According to PBEsol, rhombohedral indium gallium aluminum antimonide In$_3$GaAlSb$_5$ in R3m has an average volume per atom of 32.3 A^3/atom.
At the r2SCAN-L level, cubic NiSn$_2$ intermetallic in Fm$\bar{3}$m (remark: doubtful) shows an average band velocity magnitude at E$_F$ of 8.556 10⁵ m/s.
At the WC level, Sc2ZrPd3 in Immm shows an electronic density of states near the Fermi level (within about 0.4 eV) of 0.639 states/eV per atom.
According to LDA, In2TeS in Pmn21 (+1.2% uniaxial strain along [001]) (remark: doubtful: the k-points may have missed a band edge, or a crossing of bands) has a calculated VBM–CBM gap of 0.44 eV.
According to rVV10, PtTiNb2S8 in P3m1 (-1.2% biaxial strain in the (0001) plane) has an average volume per atom of 19.6 A^3/atom.
At the PET-MAD-S 1.6 (machine-learned potential) level, chalcopyrite BeSiN2 in I-42d (-1% biaxial strain in the (110) plane) shows an average volume per atom of 8.2 A^3/atom. As measured, unstrained BeSiN2 (Pna21) has a volume of 8.36 Å³/atom (diffraction).
At the HSE06 level, orthorhombic CdCu$_2$GeSe$_2$Te$_2$ in Fmm2 shows a calculated VBM–CBM gap of 0.58 eV.
At the rVV10 level, monoclinic Cl$_8$Ge$_2$Ti in C2/m (remark: doubtful) shows a hole effective mass (harmonic mean over directions) of 0.698 mₑ.
According to r2SCAN, AlGa in R-3m (on the lattice of MgGa) has a ρλ perpendicular to the c-axis of 6.542 10⁻¹⁶ Ω m².
At the WC level, hexagonal lithium copper gallium oxide LiCuGa$_2$O$_4$ in P$\bar{6}$m2 shows an average volume per atom of 11.0 A^3/atom.
At the PET-OMat-S (machine-learned potential) level, tetragonal Hf$_4$ZrRh intermetallic in P4/mmm shows a heat of formation of -0.28 eV per atom.
According to vdW-DF3-opt2, tetragonal GeO$_4$Sr$_2$ in I4/mmm (+1.5% (001) biaxial strain) has a calculated VBM–CBM gap of 2.63 eV.
According to HSE06, tetragonal C$_2$Ge$_5$Ta$_2$Zr in I4/mmm has a heat of formation of 0.86 eV per atom.
At the PBEsol level, Nb2TiNi in P4mm shows an electronic density of states near the Fermi level (within about 0.2 eV) of 0.978 states/eV per atom, a free-carrier plasma energy averaged over all directions of 3.175 eV, an intraband plasma frequency ω$_p$ (E ∥ ab) of 3.276 eV, a c-axis Drude plasma frequency of 2.965 eV, a ⟨ρλ⟩ (orientational average) of 15.34 10⁻¹⁶ Ω m² and a ρλ perpendicular to the c-axis of 14.22 10⁻¹⁶ Ω m².
According to optB86b-vdW, cubic PdGa$_7$ intermetallic in Fm$\bar{3}$m has an average volume per atom of 17.1 A^3/atom.
At the BEEF-vdW level, NaBaTi2O6 in P4/mmm shows an average volume per atom of 12.6 A^3/atom.
At the HSE06 level, tetragonal Ba$_4$ZnAu intermetallic in P4/mmm shows an average volume per atom of 45.1 A^3/atom.
According to HSE06, trigonal GeHfO$_6$Sn in P312 has a calculated VBM–CBM gap of 3.60 eV.
According to PET-OMat-S (machine-learned potential), orthorhombic C$_3$Hf$_2$NNb$_2$ in Pmmm (remark: without LO-TO splitting) has a highest Γ-point phonon frequency of 665 cm⁻¹.
According to PET-OMat-S (machine-learned potential), orthorhombic CdHg$_4$Se$_2$Te$_3$ in Imm2 (biaxially strained by +1% in the (010) plane, cell otherwise fixed) (remark: without LO-TO splitting) has a highest Γ-point phonon frequency of 148 cm⁻¹.
At the PBEsol level, tetragonal Ti$_3$RhNi$_2$ intermetallic in P4/mmm shows a frequency of the lowest Γ-point optical mode (negative values denote imaginary frequencies) of 71.91 cm⁻¹.
At the SevenNet-0 (machine-learned potential) level, orthorhombic WCo$_2$ intermetallic in Immm shows an average volume per atom of 12.3 A^3/atom.
According to r2SCAN+D3(BJ), monoclinic Br$_2$ClSc in C2/m has a hole effective mass (harmonic mean over directions) of 1.161 mₑ and a highest Γ-point phonon frequency of the simulation cell of 326.2 cm⁻¹.
At the evGW0@PBEsol level, monoclinic ClSbSe in C2/m shows a calculated E$_g$ (direct) of 2.231 eV.